hexagonal Ge₃C (#186), neutral interstitial C (Cᵢ), Ge-rich environment, 32 atoms per supercell
functional: AM05
remark: doubtful: it includes the strain energy of another functional's geometry
defect formation energy: 0.53 eV

orthorhombic aluminum fluoride (#63)
functional: PW91
remark: doubtful: it includes the strain energy of another functional's geometry
energy of formation: -3.56 eV/atom
expt.: AlF3 (R-3c): formation enthalpy -1504 kJ/mol (298 K)

rutile MoO2 (P42/mnm), (001) surface, 4.0 Å film
functional: rVV10
remark: doubtful: it includes the strain energy of another functional's geometry
surface energy: 1.73 J/m2

WAu7 (Im-3m)
functional: PET-OMat-S (machine-learned potential)
elastic constant C11: 133.1 GPa
elastic constant C12: 146.4 GPa
elastic constant C44: 40.45 GPa
highest zone-centre vibration of the computed cell: 144.8 cm⁻¹

alpha-Al2O3 (R-3c), (0001) surface, 6.5 Å film
functional: LDA
ionization energy: 7.51 eV

chalcopyrite magnesium germanium arsenide
functional: r2SCAN
highest zone-centre vibration of the computed cell: 294.6 cm⁻¹

ZrTiTe₃Se, atomically thin sheet
functional: LDA
work function: 5.21 eV

cubic nickel (#225), (001) surface, thickness t = 6.9 Å
functional: PET-OMat-S (machine-learned potential)
surface energy: 2.45 J/m2
expt.: Ni (fcc, Fm-3m): mean surface energy 2.27 J/m² (value for 0 K)

TaSTe (I-4m2), neutral Ta vacancy, 24-atom cell, from the pure elements
functional: PBE
defect formation energy: 2.11 eV

cubic Li₃SbTe₄ (#215), neutral Sb monovacancy (V_Sb), 32-atom simulation cell
functional: PBE
mean outward shift of the defect site's first shell of neighbours: -0.653 Å
largest shift of a host atom: 2.435 Å

monoclinic NbMo₂S₆ (#8), atomically thin sheet, 1L nanosheet
functional: PBE+D3(BJ)
density of states within about 0.2 eV of the Fermi level: 0.454 states/eV per atom

CuInSSe (Cc), (010) surface, 12.1 Å film
functional: revPBE+D3(BJ)
remark: doubtful: it includes the strain energy of another functional's geometry
surface energy: 0.74 J/m2

Fe2CoPd (P4/mmm), (110) surface, 3.9 Å film
functional: LDA
work function: 4.81 eV

trigonal MgZn₂S₂Se (#156), neutral interstitial Mg (Mgᵢ), 24-atom supercell, +1.5% in-plane biaxial strain, (0001)-oriented in the ordered crystal's frame
functional: GLLB-SC
remark: doubtful
computed widest gap near the Fermi level: 0.761 eV

orthorhombic Fe₂SiP (#26), (010) surface, thickness t = 5.9 Å
functional: PBEsol
remark: doubtful
surface energy: 3.48 J/m2

tetragonal gallium bismuthide (#129), (100) surface, thickness t = 4.7 Å
functional: BLYP
computed band gap: 0.00 eV

baddeleyite-type NbNO (P21/c), (001) surface, 5.1 Å film
functional: PBE0@PBE
computed band gap: 3.76 eV
expt.: NbNO (P21/c): optical gap 2.1 eV (at an unstated temperature, on a film)

hexagonal Cr₃Fe₃Ir₂ (#187), substitutional Mn impurity at the Fe site (Mn_Fe), substituted fraction x = 1/9
functional: LDA
remark: doubtful
lattice constant a: 5.089 Å
lattice constant c: 4.012 Å
mean distance from the doped site to its 12 nearest neighbours: 2.513 Å
change in volume per atom: 0.161 %

monoclinic Sc₄AlN₅ (#12)
functional: PBEsol
energy of formation: -1.86 eV/atom

trigonal Ti₃CN₂ (#164)
functional: LDA
remark: doubtful: it includes the strain energy of another functional's geometry
energy of formation: -1.76 eV/atom

monoclinic NaBiO₂ (#15), (001) surface, thickness t = 4.8 Å
functional: PBEsol
computed band gap: 2.33 eV

orthorhombic FeCoPd₂ (#47)
functional: PBE
lattice constant a: 2.687 Å
lattice constant b: 3.768 Å
lattice constant c: 5.388 Å

rhombohedral MgZnO₂ (#160), (112̄0) surface, thickness t = 6.5 Å
functional: r2SCAN
surface energy: 1.34 J/m2

dihafnium silicide, slab cut parallel to the (101) plane, roughly 10 angstroms thick
functional: PBE
computed band gap: 0.00 eV

rhombohedral InAl₃O₆ (#146), neutral Al monovacancy (V_Al) (site 1 of 3), 40-atom supercell, referenced to the pure elements
functional: r2SCAN
defect formation energy: 12.39 eV

monoclinic GST (#8), (010) surface, thickness t = 6.0 Å
functional: r2SCAN
surface energy: 0.10 J/m2

TaNbS₄, atomically thin sheet
functional: optB88-vdW
remark: doubtful
density of states within about 0.4 eV of the Fermi level: 0.643 states/eV per atom

rhombohedral Ga₂TeSe (#160), atomically thin sheet, thickness of 2 layers
functional: PBE+D3(BJ)
remark: doubtful
ionization energy: 4.83 eV

rock-salt yttrium arsenide, substitutional P impurity at the As site (P_As), substituted fraction x = 1/16
functional: PBEsol
density of states within about 0.4 eV of the Fermi level: 0.120 states/eV per atom

Ru2P (Pnma), (010) surface, 5.8 Å film
functional: PBE
remark: doubtful: it includes the strain energy of another functional's geometry
surface energy: 2.02 J/m2

SnSi3O8 (Immm), neutral Si vacancy (site 1 of 2), 36-atom cell
functional: r2SCAN
net spin moment of the cell: 3.998 μB
largest spin moment on one atom: 0.534 μB

rhombohedral TiNbC₂ (#166), neutral Nb antisite on the Ti site (Nb_Ti), 28-atom supercell, referenced to the pure elements
functional: r2SCAN
defect formation energy: 0.73 eV